Simulation summary

GGA-PBE predicts that B1 lutetium monotelluride has a volume of 27.6 Å³ per atom. As measured, it has a volume of 26.48 Å³/atom (diffraction). GGA-PBE predicts that rhombohedral PtCdF6 in R-3 has a volume of 13.6 Å³ per atom. In experiments on it, the volume is 13.82 Å³/atom (diffraction). revPBE predicts that IrCo3Si4 in R3 (+4.5% shear strain between [0001] and [1-100]) has an energy relative to the unstrained cell of 7.272 meV/atom and a shear stress of 4.424 GPa. GGA-PBEsol gives a 2D form of WSSe (in-plane strain: -0.8%, biaxial) (remark: without LO-TO splitting) a top optical phonon of 422 cm⁻¹.